DFT results

compound & symmetry & expt. & functional & lattice constant a [Å] & lattice constant c [Å] \\
\hline
Tl4PbTe3 & I4/mcm & a = 8.849, c = 13.059 Å (diffraction) & vdW-DF3-opt2 & 8.873 & 13.193 \\